DFT results

We ran DFT (r2SCAN) on monoclinic Y2LuScO6 (P21/c) and found that its average volume per atom is 12.9 Å³ per atom.

When tetragonal Ba2HfS2Se2 (I4/mmm) is calculated with PET-OMat-S (machine-learned potential), the average volume per atom is 29.3 Å³ per atom.

When ZrAuIn2 (P4/mmm) is calculated with SOGGA, the average volume per atom is 19.8 Å³ per atom.

When trigonal BaCa2RuFe2O9 (P3m1) is calculated with r²SCAN+rVV10, the average volume per atom is 11.6 Å³ per atom.

We ran rVV10 on rhombohedral TaNb2Se3 (R32) and found that its average volume per atom is 18.7 Å³ per atom.

When orthorhombic Mg4PdPtH8 (Cmmm) is calculated with DFT (r2SCAN), the average volume per atom is 9.0 Å³ per atom.

When rutile iridium oxide is calculated with DFT (PBEsol), the average volume per atom is 10.6 Å³ per atom. Experiment gives it a volume of 10.68 Å³/atom (diffraction).

When Zr6Sn2Ge (P-62m) is calculated with DFT (r2SCAN), the average volume per atom is 22.1 Å³ per atom.